* trigonal InCdTiCl6 [P312]: SevenNet-l3i5 (machine-learned potential) GH 5.46 GPa, Young's modulus (Voigt–Reuss–Hill average) 14.77 GPa, elastic stiffness coefficient c11 32.11 GPa, elastic stiffness coefficient c12 19.11 GPa, elastic stiffness coefficient c13 10.75 GPa, elastic stiffness coefficient c33 16.95 GPa
* Pb3Cl4Br2 [P-3m1]: DFT (LDA) ΔHf -1.50 eV per atom
* orthorhombic La2Pt2SiGe3 [Amm2], +1.5% uniaxial strain along [001]: DFT (r2SCAN) density of states within about 0.2 eV of the Fermi energy 0.337 states/eV per atom, uniaxial stress (+ tensile, − compressive) 1.667 GPa
* monoclinic Pb5Se7 [C2/m]: DFT (LDA) (remark: doubtful: it includes the strain energy of another functional's geometry) ΔHf -0.30 eV per atom
* Ni3Ti-type TiPt3, +0.5% biaxial strain in the (10-10) plane: MEAM (force field) volume per atom 15.4 Å^3/atom; vs expt.: unstrained TiPt3 (P-3m1): volume 14.61 Å³/atom (diffraction)
* orthorhombic TiPt3Al5 [Imm2], +3% uniaxial strain along [100], other dimensions held: DFT (r2SCAN) mean nearest-neighbor separation 2.576 Å, distance from titanium to the closest atom in its first coordination shell 2.574 Å, distance from Ti to its farthest first-shell neighbor 2.606 Å
* cubic Cs2LiLuI6 [Fm-3m]: hybrid DFT (HSE06) ΔHf -1.66 eV per atom
* tetragonal Sc4HfNi5 [P4/mmm]: hybrid DFT (HSE06) density of states within about 0.2 eV of the Fermi energy 0.428 states/eV per atom
* CaLi4As2 [R-3m]: DFT-PBEsol ΔHf -0.86 eV per atom
* rhombohedral Sc2SbBi [R-3m]: DFT-PBEsol ΔHf -0.86 eV per atom
* tetragonal BaVMnP2 [I-4m2]: rVV10 (remark: doubtful) volume per atom 20.0 Å^3/atom
* TiWO4 [C2/m], on the lattice of TiVO4: DFT (r2SCAN) density of states within about 0.4 eV of the Fermi energy 0.391 states/eV per atom
* monoclinic LaAlHfO5 [C2/c]: TASK directional harmonic mean hole mass ⟨1/mh*⟩⁻¹ 2.646 m_0, median of the optical transition energies 11.00 eV
* trigonal In3Al3P5Sb [P3m1]: r2SCAN+D3(BJ) density of states within about 0.4 eV of the Fermi energy 0.067 states/eV per atom
* hexagonal MoWN4 [P-6m2]: PBE0 computed E_gap 1.96 eV
* tetragonal VAu6Cu [P4/mmm]: DFT-PBEsol volume per atom 16.4 Å^3/atom